PBE run on rhombohedral MoNaO₂ (space group R3̄m) finished: density = 5.93 g/cm³, energy above competing phases = 191 meV/atom, cohesive energy = 5.04 eV/atom, states at Fermi level = 0.28 per eV per atom
r2SCAN+U run on Rb4MnF6 (space group I4/mmm) finished: energy of formation = -2.95 eV/atom
PBE against the same mixture run on triclinic Fe₄Li₂S₇ (space group P1), compare: mixture finished: energy in PBE above the mixture of its competing phases = 113 meV per atom
r2SCAN run on KAgC2 (space group P4/mmm) finished: net moment = 0.00 μB/atom
PBE run on cubic AgLi₂Sb (space group F4̄3m) finished: density = 5.49 g/cm³, energy above competing phases = -25 meV/atom, cohesive energy = 2.57 eV/atom
r2SCAN+U run on orthorhombic CsFeO₂ (space group P2₁2₁2₁) finished: volume = 18.7 Å³/atom
r2SCAN+rVV10 run on RbNaIn2Te4 (space group I422) finished: volume = 33.6 Å³/atom
PBE run on cubic B₁₂Na (space group Fm3̄m) finished: net moment = 0.00 μB/atom
HSE06 run on orthorhombic CuKSe₄Y₂ (space group Cmcm) finished: theoretical band gap = 1.72 eV
r2SCAN run on KCu3S2 (space group P-3m1) finished: theoretical band gap = 1.43 eV; vs lab value: KCu3S2 (C2/m): band gap = 1.46 eV (powder, UV-vis absorption)
r2SCAN run on hexagonal Cl₃KTi (space group P6₃/mmc) finished: density = 2.51 g/cm³, energy above competing phases = 7 meV/atom, cohesive energy = 3.88 eV/atom
r2SCAN run on tetragonal Ga₅IrMn₂Ni₂ (space group P4/mmm) finished: bulk modulus = 133 GPa
r2SCAN+U+rVV10 run on monoclinic Cl₅MnW (space group C2/m) finished: theoretical band gap = 3.90 eV
r2SCAN+rVV10 run on VNBr2 (space group Cmc21), no spin finished: volume = 28.4 Å³/atom
r2SCAN+rVV10 run on hexagonal AgBa₂NaP₂ (space group P6̄m2) finished: density = 4.83 g/cm³, cohesive energy = 3.53 eV/atom
r2SCAN run on trigonal CuP₂ScSe₆ (space group P31c) finished: energy of formation = -0.61 eV/atom
r2SCAN+rVV10 run on monoclinic AgBrHgO (space group P2₁/c) finished: energy above competing phases = 48 meV/atom
r2SCAN+rVV10 run on orthorhombic MgMn₃Te₄ (space group Pmma) finished: largest atomic moment = 4.39 μB, magnetisation = 0.00 T, lead of parallel spins over the best other order = -130 meV per magnetic atom
r2SCAN+D4 run on monoclinic F₆NS₂Sb (space group C2/m) finished: volume = 16.4 Å³/atom
r2SCAN+rVV10 run on orthorhombic LuN₃W (space group Pmn2₁), non-spin-polarized finished: energy of formation = -1.23 eV/atom
r2SCAN run on tetragonal MoO₆V₂ (space group P4₂/mnm) finished: density = 5.26 g/cm³, cohesive energy = 6.01 eV/atom, states at Fermi level = 0.39 per eV per atom
r2SCAN run on hexagonal Ag₃Cu₂La (space group P6/mmm) finished: net moment = 0.00 μB/atom
r2SCAN run on orthorhombic NiSc₆Si₃ (space group Amm2) finished: energy of formation = -0.68 eV/atom
r2SCAN+rVV10 run on tetragonal BiClO (space group P4/ncc) finished: theoretical band gap = 3.14 eV; vs lab value: BiClO (P4/nmm): band gap = 3.4 eV
vdW-DF3-opt2 run on ReSeS (space group P-1) finished: volume = 19.5 Å³/atom
r2SCAN run on tetragonal CoH₅LiY (space group P4/nmm) finished: theoretical band gap = 0.24 eV
r2SCAN+rVV10 run on monoclinic B₃FO₄ (space group Pc) finished: theoretical least direct gap = 7.77 eV
r2SCAN run on Sr2ZrGeO6 (space group P4/mbm) finished: volume = 12.5 Å³/atom
r2SCAN+rVV10 run on monoclinic AsMn₄RbSe₃ (space group Cm) finished: energy of formation = -0.83 eV/atom
r2SCAN+rVV10 run on orthorhombic Al₂BiNa₃Sn₂ (space group Cmc2₁) finished: energy of formation = -0.16 eV/atom
HSE06 run on tetragonal Ag₂LiPS₄ (space group I4̄2m) finished: theoretical least direct gap = 1.72 eV
r2SCAN run on tetragonal Cr₂Mg₃O₈Re (space group P4̄m2) finished: energy of formation = -2.26 eV/atom